Computed values

NaLaRu2O6 (R32), double counting: following, kelvin: 600; PBEsol+DMFT at 600 K, paramagnetic; DMFT spectral gap in the paramagnetic state 0.0 eV; DMFT quasiparticle mass enhancement m*/mb 2.5; Sommerfeld constant per formula unit calculated within DMFT 45.4 mJ/(mol K²); largest long-lived local moment along one axis in paramagnetic DMFT 1.2 μB; largest equal-time local moment along one axis in DMFT 1.85 μB
TaNF (P63/mmc); PET-OMat, harmonic, on a structure that the potential relaxed and DFT didn't; frequency of the softest zone-centre optic mode with a machine-learning interatomic potential (negative when imaginary) 53 1/cm; highest zone-centre mode wavenumber from an ML force field neglecting LO/TO splitting 618 1/cm; minimum phonon frequency over cell-doubling q-points with a machine-learned interatomic potential (negative values denote imaginary frequencies) -194 1/cm; largest imaginary phonon frequency from a machine-learning potential (given as negative, 0 if none) -194 1/cm; maximum phonon frequency (machine-learning potential) 635 1/cm
La2Si2Te (P-6m2); DFT (r2SCAN); atomic volume 27 Å³ per atom
Ca9Si3Sb2 (I-4m2); hybrid DFT (HSE06); computed min. direct gap 1.28 eV
BaSrAgRuO5 (Pmmm); DFT (r2SCAN); computed min. direct gap 0.47 eV
RbMnCoH6 (Imma), transition: Curie; r2SCAN linear response, Monte Carlo; TC from linear-response Jij 496 K
Cu2O(SO4) (Fddd); DFT (r2SCAN); atomic volume 11 Å³ per atom [measured: Cu2O(SO4) (C2/m): volume 11.94 Å³/atom (diffraction)]
LiBiS2 (R-3m); r2SCAN+D4; ρ 5.49 g/cm^3; signed distance to the hull of all other phases (positive above) -6 meV/atom
cesium auride oxide (Pm-3m); r2SCANh; magnetization M 0.0 μB per atom
chalcopyrite-type zinc tin antimonide; r2SCAN+rVV10; atomic volume 31 Å³ per atom
vanadium(III) oxychloride (Pmmn); DFT (PBE); abs(P(EF)) 100 %
CrReB (Ima2); DFT (r2SCAN); atomic volume 10 Å³ per atom
Rb2NiAs2 (Cmcm); hybrid DFT (HSE06); computed bandgap 1.6 eV
LiCuRuF6 (C2); r2SCAN+rVV10; max. atomic moment 0.76 μB; Js 0.24 T; min(E_non-FM) − EFM 6 meV per magnetic atom
KNb3O4N2 (Amm2); r2SCAN+rVV10; formation energy from the elements -1.9 eV atom⁻¹
C49 titanium disilicide; DFT (r2SCAN); formation energy from the elements -0.5 eV atom⁻¹ [measured: TiSi2 (orthorhombic, Fddd): formation enthalpy -42.9 kcal/mol]
Ni6B (Ccce); DFT (r2SCAN); ρ 8.76 g/cm^3; crystal binding energy relative to isolated atoms 4.91 eV atom⁻¹; D(EF) 1.055 per eV per atom
Mg2Ni2H (P4/mmm); DFT (PBE); formation energy from the elements -0.2 eV atom⁻¹
PbSb2O6-type SrSb2O6 (P-31m); r2SCAN+rVV10; ρ 5.49 g/cm^3; signed distance to the hull of all other phases (positive above) -86 meV/atom; crystal binding energy relative to isolated atoms 4.87 eV atom⁻¹
Rb2Tl2Se5 (C2/c); r2SCAN+rVV10; ρ 5.19 g/cm^3; signed distance to the hull of all other phases (positive above) 70 meV/atom; crystal binding energy relative to isolated atoms 2.86 eV atom⁻¹
B33 ZrCu; DFT (r2SCAN); ρ 7.39 g/cm^3; signed distance to the hull of all other phases (positive above) 31 meV/atom; crystal binding energy relative to isolated atoms 4.93 eV atom⁻¹; D(EF) 0.89 per eV per atom [measured: ZrCu (amorphous): density 7.3 g/cm³]
LiNi2CuB2 (P6222); DFT (r2SCAN); formation energy from the elements -0.3 eV atom⁻¹
Heusler ScCu2In; DFT (PBE); formation energy from the elements -0.3 eV atom⁻¹
Ba2SnP4 (I-42d); DFT (r2SCAN); formation energy from the elements -0.8 eV atom⁻¹
cubic perovskite NaOsO3; r2SCAN linear response, Monte Carlo; AFM transition temperature T_N from linear-response Jij 765 K [measured: NaOsO3 (Pnma): Néel temperature 410 K]
CsLi2FeF6 (R-3m); r2SCAN+U (remark: the magnetic order is undecided); magnetization M 0.0 μB per atom
GaS (R3m); hybrid DFT (HSE06); computed min. direct gap 2.85 eV [measured: GaS (P63/mmc): smallest direct gap 2.83 eV (single crystal, 298 K, peak position, possibly excitonic, reflection peak)]
Rb2VOCl4 (P4mm); r2SCAN+U; G-modulus 9 GPa; modulus of elasticity in tension 23 GPa
YMn2Co3 (P6/mmm); DFT (r2SCAN); max. atomic moment 3.35 μB; Js 1.44 T; abs(P(EF)) 52 %; min(E_non-FM) − EFM 103 meV per magnetic atom
Ni3ZnB2 (C2/m); DFT (PBE); formation energy from the elements -0.3 eV atom⁻¹
Dy2TeS2 (Immm); DFT (r2SCAN) (remark: 4f levels left out); computed bandgap 2.2 eV
Sc5Pb3C (P63/mcm); DFT (PBE); magnetization M 0.0 μB per atom